{"compound": "CoSnTi", "space_group": "P63/mmc", "method": "DFT-PBE", "cell parameter a [angstrom]": 4.435, "lattice parameter c [angstrom]": 5.533, "density [g/cm^3]": 7.946, "⟨dNN⟩ [angstrom]": 2.629, "shortest Co–neighbor distance in the first coordination shell [angstrom]": 2.561, "longest Co–neighbour distance in the first coordination sphere [angstrom]": 2.910}
{"compound": "Co3Fe3Pt2", "space_group": "P-4m2", "method": "DFT-PBE", "cell parameter a [angstrom]": 3.677, "lattice parameter c [angstrom]": 7.475, "density [g/cm^3]": 12.07, "⟨dNN⟩ [angstrom]": 2.597, "shortest Pt–neighbor distance in the first coordination shell [angstrom]": 2.595, "longest Pt–neighbour distance in the first coordination sphere [angstrom]": 2.649}
{"compound": "O4RuTi", "space_group": "P-421m", "system": "under uniaxial strain of -1% in the [001] direction", "method": "DFT-PBE", "cell parameter a [angstrom]": 4.682, "lattice parameter c [angstrom]": 5.820, "density [g/cm^3]": 5.543, "⟨dNN⟩ [angstrom]": 1.948, "shortest Ti–neighbor distance in the first coordination shell [angstrom]": 1.949, "longest Ti–neighbour distance in the first coordination sphere [angstrom]": 2.015}
{"compound": "O3PbZr", "space_group": "Amm2", "system": "-0.5% biaxial strain parallel to (010)", "method": "DFT-PBEsol", "cell parameter a [angstrom]": 4.097, "cell length b [angstrom]": 5.887, "lattice parameter c [angstrom]": 5.965, "density [g/cm^3]": 7.995, "⟨dNN⟩ [angstrom]": 2.094, "shortest O–neighbor distance in the first coordination shell [angstrom]": 2.016, "expt.": "O3PbZr (Amm2): a = 4.134, b = 5.89, c = 5.897 Å (diffraction, on the paper's own axes); unstrained O3PbZr (Pbam): density 8.3 g/cm³"}
{"compound": "Fe2Ga", "space_group": "Cmmm", "system": "at p = 6 GPa", "method": "DFT-PBEsol", "cell parameter a [angstrom]": 3.998, "cell length b [angstrom]": 6.933, "lattice parameter c [angstrom]": 2.477, "density [g/cm^3]": 8.774, "⟨dNN⟩ [angstrom]": 2.365, "shortest Ga–neighbor distance in the first coordination shell [angstrom]": 2.477}
{"compound": "ScCu4In3O8", "space_group": "C2/m", "system": "-0.8% biaxial strain in the (001) plane", "method": "DFT-PBE", "cell parameter a [angstrom]": 11.73, "cell length b [angstrom]": 3.291, "lattice parameter c [angstrom]": 11.60, "density [g/cm^3]": 5.789, "⟨dNN⟩ [angstrom]": 1.934, "shortest Sc–neighbor distance in the first coordination shell [angstrom]": 2.139}
{"compound": "Mo3S6Se2Ta", "space_group": "Imm2", "system": "under uniaxial strain of -1% in the [100] direction", "method": "PBE+D3(BJ)", "cell parameter a [angstrom]": 3.193, "cell length b [angstrom]": 24.29, "lattice parameter c [angstrom]": 5.594, "density [g/cm^3]": 6.270, "⟨dNN⟩ [angstrom]": 2.428, "shortest S–neighbor distance in the first coordination shell [angstrom]": 2.395}
{"compound": "In2AlN2As", "space_group": "Pm", "system": "-1.6% biaxial strain in the (010) plane", "method": "DFT-PBEsol", "cell parameter a [angstrom]": 6.254, "cell length b [angstrom]": 3.591, "lattice parameter c [angstrom]": 8.886, "density [g/cm^3]": 5.995, "⟨dNN⟩ [angstrom]": 2.115, "shortest N–neighbor distance in the first coordination shell [angstrom]": 1.881}
{"compound": "rock-salt SrTe", "method": "DFT-PBE", "cell parameter a [angstrom]": 6.725, "density [g/cm^3]": 4.701, "⟨dNN⟩ [angstrom]": 3.362, "expt.": "a = 6.66 Å (NaCl type, 298 K), density 4.83 g/cm³ (rock-salt)"}
{"compound": "ordered GaP0.5As0.5", "space_group": "Cm", "method": "DFT-PBE", "cell parameter a [angstrom]": 13.18, "cell length b [angstrom]": 3.977, "lattice parameter c [angstrom]": 6.889, "density [g/cm^3]": 4.582, "⟨dNN⟩ [angstrom]": 2.410, "conventional-cell β [degrees]": 100.0}
{"compound": "Co6LiP4", "space_group": "P-6m2", "system": "-2% biaxial strain parallel to (11-20)", "method": "DFT-PBE", "cell parameter a [angstrom]": 6.463, "lattice parameter c [angstrom]": 3.263, "density [g/cm^3]": 6.696, "⟨dNN⟩ [angstrom]": 2.229, "shortest Co–neighbor distance in the first coordination shell [angstrom]": 2.141, "longest Co–neighbour distance in the first coordination sphere [angstrom]": 2.627}
{"compound": "O6RuSr2Ti", "space_group": "P4/mmm", "system": "+0.8% biaxial strain parallel to (001)", "method": "DFT-PBE", "cell parameter a [angstrom]": 3.963, "lattice parameter c [angstrom]": 7.908, "density [g/cm^3]": 5.618, "⟨dNN⟩ [angstrom]": 2.128, "shortest Sr–neighbor distance in the first coordination shell [angstrom]": 2.772, "longest Sr–neighbour distance in the first coordination sphere [angstrom]": 2.827}
{"compound": "PtRh", "space_group": "R-3m", "method": "DFT-r2SCAN", "cell parameter a [angstrom]": 2.747, "lattice parameter c [angstrom]": 13.37, "density [g/cm^3]": 16.99, "⟨dNN⟩ [angstrom]": 2.735}
{"compound": "Fe2Mn2Ni5Pt", "space_group": "P4mm", "system": "under uniaxial strain of -1% in the [001] direction", "method": "DFT-PBE", "cell parameter a [angstrom]": 2.667, "lattice parameter c [angstrom]": 17.13, "density [g/cm^3]": 9.675, "⟨dNN⟩ [angstrom]": 2.527, "shortest Pt–neighbor distance in the first coordination shell [angstrom]": 2.660, "longest Pt–neighbour distance in the first coordination sphere [angstrom]": 2.667}
{"compound": "ordered Hf0.5Zr0.5WMo", "space_group": "Imm2", "method": "DFT-r2SCAN", "cell parameter a [angstrom]": 5.347, "cell length b [angstrom]": 5.391, "lattice parameter c [angstrom]": 7.593, "density [g/cm^3]": 12.58, "⟨dNN⟩ [angstrom]": 2.833, "shortest W–neighbor distance in the first coordination shell [angstrom]": 2.684}
{"compound": "ordered Hf0.75Zr0.25O2", "space_group": "Cmmm", "method": "DFT-r2SCAN", "cell parameter a [angstrom]": 7.139, "cell length b [angstrom]": 10.10, "lattice parameter c [angstrom]": 3.570, "density [g/cm^3]": 9.742, "⟨dNN⟩ [angstrom]": 2.180, "shortest Hf–neighbor distance in the first coordination shell [angstrom]": 2.177}
{"compound": "C4NbTiW2", "space_group": "Pmm2", "system": "at p = 5 GPa", "method": "DFT-r2SCAN", "cell parameter a [angstrom]": 2.955, "cell length b [angstrom]": 5.610, "lattice parameter c [angstrom]": 5.148, "density [g/cm^3]": 10.83, "⟨dNN⟩ [angstrom]": 2.179, "shortest Nb–neighbor distance in the first coordination shell [angstrom]": 2.235}
{"compound": "Ba2O6SnTi", "space_group": "P4/mmm", "system": "-0.5% biaxial strain parallel to (110)", "method": "DFT-PBE", "cell parameter a [angstrom]": 4.115, "lattice parameter c [angstrom]": 8.156, "density [g/cm^3]": 6.460, "⟨dNN⟩ [angstrom]": 2.187, "shortest O–neighbor distance in the first coordination shell [angstrom]": 1.960, "longest O–neighbour distance in the first coordination sphere [angstrom]": 2.118}
{"compound": "AlInPAs", "space_group": "R3m", "system": "+1.6% biaxial strain in the (11-20) plane", "method": "DFT-PBE", "cell parameter a [angstrom]": 4.175, "lattice parameter c [angstrom]": 20.53, "density [g/cm^3]": 4.033, "⟨dNN⟩ [angstrom]": 2.470, "shortest In–neighbor distance in the first coordination shell [angstrom]": 2.567, "longest In–neighbour distance in the first coordination sphere [angstrom]": 2.703}
{"compound": "PbSiC2", "space_group": "Pmm2", "system": "at 0.5 GPa", "method": "rev-vdW-DF2", "cell parameter a [angstrom]": 2.682, "cell length b [angstrom]": 3.138, "lattice parameter c [angstrom]": 7.425, "density [g/cm^3]": 6.890, "⟨dNN⟩ [angstrom]": 1.901, "shortest C–neighbor distance in the first coordination shell [angstrom]": 1.507}
{"compound": "ReSSe", "space_group": "R3m", "method": "PBE+D3(BJ)", "cell parameter a [angstrom]": 3.133, "lattice parameter c [angstrom]": 18.92, "density [g/cm^3]": 9.204, "⟨dNN⟩ [angstrom]": 2.437}
{"compound": "zircon-type O4TbV", "method": "PBE+U", "cell parameter a [angstrom]": 7.239, "lattice parameter c [angstrom]": 6.370, "expt.": "a = 7.179, c = 6.324 Å (zircon)"}
{"compound": "NiAs-type MoN", "space_group": "P63/mmc", "system": "+0.5% biaxial strain parallel to (0001)", "method": "DFT-PBEsol", "cell parameter a [angstrom]": 2.847, "lattice parameter c [angstrom]": 5.623, "density [g/cm^3]": 9.253, "⟨dNN⟩ [angstrom]": 2.163, "shortest Mo–neighbor distance in the first coordination shell [angstrom]": 2.163, "longest Mo–neighbour distance in the first coordination sphere [angstrom]": 2.163, "expt.": "unstrained MoN (hexagonal): density 9.18 g/cm³ (theoretical (full) density)"}
{"compound": "GeSi2N4", "space_group": "Cc", "system": "-2.4% uniaxial strain along [010]", "method": "DFT-PBE", "cell parameter a [angstrom]": 6.669, "cell length b [angstrom]": 9.167, "lattice parameter c [angstrom]": 5.744, "density [g/cm^3]": 4.289, "⟨dNN⟩ [angstrom]": 1.757, "shortest Si–neighbor distance in the first coordination shell [angstrom]": 1.726}
{"compound": "SiGe", "space_group": "Cc", "system": "-2% biaxial strain in the (010) plane", "method": "DFT-PBEsol", "cell parameter a [angstrom]": 7.705, "cell length b [angstrom]": 15.89, "lattice parameter c [angstrom]": 6.669, "density [g/cm^3]": 4.014, "⟨dNN⟩ [angstrom]": 2.358, "shortest Ge–neighbor distance in the first coordination shell [angstrom]": 2.367}
{"compound": "alpha-P2W", "method": "DFT-PBEsol", "cell parameter a [angstrom]": 8.467, "cell length b [angstrom]": 3.151, "lattice parameter c [angstrom]": 7.452, "density [g/cm^3]": 9.407, "⟨dNN⟩ [angstrom]": 2.381, "conventional-cell β [degrees]": 119.2, "expt.": "a = 8.49, b = 3.162, c = 7.456 Å (alpha, monoclinic OsGe2-type, single crystal, single-crystal X-ray diffraction, on the paper's own axes), density 9.3 g/cm³ (α)"}
{"compound": "10H-CSi", "space_group": "P3m1", "system": "+3.6% biaxial strain parallel to (0001)", "method": "DFT-PBEsol", "cell parameter a [angstrom]": 3.189, "lattice parameter c [angstrom]": 25.00, "density [g/cm^3]": 3.023, "⟨dNN⟩ [angstrom]": 1.897, "shortest C–neighbor distance in the first coordination shell [angstrom]": 1.894, "longest C–neighbour distance in the first coordination sphere [angstrom]": 1.940, "expt.": "unstrained CSi (10H, P3m1): a = 3.08, c = 25.18 Å; unstrained CSi (trigonal): density 3217 kg/m³ (293 K)"}
{"compound": "Ge2Ni3PdSi2", "space_group": "Pm", "system": "under uniaxial strain of +2% in the [001] direction", "method": "DFT-PBEsol", "cell parameter a [angstrom]": 5.313, "cell length b [angstrom]": 3.380, "lattice parameter c [angstrom]": 5.906, "density [g/cm^3]": 7.578, "⟨dNN⟩ [angstrom]": 2.327, "shortest Si–neighbor distance in the first coordination shell [angstrom]": 2.298}
{"compound": "NbS2Se2W", "space_group": "P-6m2", "method": "PBE+D3(BJ)", "cell parameter a [angstrom]": 3.290, "lattice parameter c [angstrom]": 12.27, "density [g/cm^3]": 7.199, "⟨dNN⟩ [angstrom]": 2.500, "shortest Nb–neighbor distance in the first coordination shell [angstrom]": 2.463, "longest Nb–neighbour distance in the first coordination sphere [angstrom]": 2.463}
{"compound": "Hf2O6Sn", "space_group": "P-3m1", "system": "at p = 5 GPa", "method": "DFT-PBEsol", "cell parameter a [angstrom]": 3.509, "lattice parameter c [angstrom]": 8.860, "density [g/cm^3]": 10.05, "⟨dNN⟩ [angstrom]": 2.159, "shortest Sn–neighbor distance in the first coordination shell [angstrom]": 2.166, "longest Sn–neighbour distance in the first coordination sphere [angstrom]": 2.236}
{"compound": "Ca2Cr2O7Sr", "space_group": "Cmcm", "method": "PBE+U", "cell parameter a [angstrom]": 19.20, "cell length b [angstrom]": 5.521, "lattice parameter c [angstrom]": 5.433}
{"compound": "ordered Hf0.5Zr0.5NbO4", "space_group": "Pmm2", "system": "at p = 7.5 GPa", "method": "DFT-PBEsol", "cell parameter a [angstrom]": 3.519, "cell length b [angstrom]": 3.513, "lattice parameter c [angstrom]": 9.956, "density [g/cm^3]": 7.874, "⟨dNN⟩ [angstrom]": 2.052, "average Nb-site bond length (4 nearest neighbors) [angstrom]": 2.041}